formula & space group & theory & remark & net magnetic moment μ [Bohr magnetons per atom] & experiment \\
\hline
NaLiAl$_{2}$TiSi$_{3}$O$_{12}$ & P2$_{1}$, monoclinic & r2SCAN & - & 0.00 & - \\
ScRu$_{3}$Be$_{2}$Al$_{6}$ & P6/mmm, hexagonal & r2SCAN & - & 0.00 & - \\
Ti$_{3}$NbO$_{6}$ & R3, rhombohedral & r2SCAN & - & 0.10 & - \\
CsNb$_{6}$W$_{3}$Si$_{18}$N$_{36}$ & P$\bar{6}$m2, hexagonal & r2SCAN & the magnetic order is undecided & 0.02 & - \\
Ba4Sn3O10 & I4/mmm & r2SCAN & - & 0.00 & - \\
TiRh$_{3}$Al$_{2}$ & Cmme, orthorhombic & r2SCAN-L & - & 0.00 & - \\
Pd$_{37}$Se$_{30}$ & Pm$\bar{3}$m, cubic & r2SCAN & - & 0.00 & - \\
Nb3Te4Se2 & C2/m & rev-vdW-DF2 & - & 0.00 & - \\
BeAl15Hf7VO40 & P1 & r2SCAN0 & - & 0.00 & - \\
Ta$_{8}$CoSiSb$_{4}$H$_{2}$ & I422, tetragonal & r2SCAN & - & 0.00 & - \\
ScFe2 & Fd-3m & r2SCAN & - & 1.11 & ScFe2 (P63/mmc): net moment 0.967 μB/atom (at 4.2 K, by magnetometry) \\
CuBe$_{4}$O$_{5}$ & P4$_{2}$/mmc, tetragonal & r2SCAN+U & - & 0.00 & - \\
MnFeGe & P$\bar{6}$2m, hexagonal & r2SCAN & - & 1.74 & - \\
AlV$_{2}$Se$_{4}$ & P2$_{1}$/m, monoclinic & r2SCAN+rVV10 & - & 0.00 & - \\
NaInGeSe$_{4}$ & Pnma, orthorhombic & r2SCAN+rVV10 & - & 0.00 & - \\
W4Ga2C3 & P-6m2 & r2SCAN & - & 0.00 & - \\
Ti$_{13}$Nb$_{4}$O$_{4}$N$_{15}$ & P$\bar{3}$m1, trigonal & r2SCAN & - & 0.00 & - \\
PaCuSi & P6$_{3}$/mmc, hexagonal & r2SCAN & - & 0.00 & - \\
LiCd$_{2}$AlSiP$_{4}$ & C2, monoclinic & r2SCAN & - & 0.00 & - \\
AlNbTe & P4/nmm & r2SCAN & - & 0.00 & - \\
Ti$_{9}$W$_{2}$O$_{24}$ & C222, orthorhombic & r2SCAN+U & - & 0.00 & - \\
Cu$_{6}$InO$_{8}$ & Fm$\bar{3}$m, cubic & r2SCAN & - & 0.06 & - \\
Mg$_{2}$Sb$_{4}$SiBr$_{8}$ & P3m1, trigonal & r2SCAN+rVV10 & - & 0.00 & - \\
NiIr$_{3}$Pt$_{3}$Au$_{3}$ & R$\bar{3}$m, rhombohedral & r2SCAN & - & 0.00 & - \\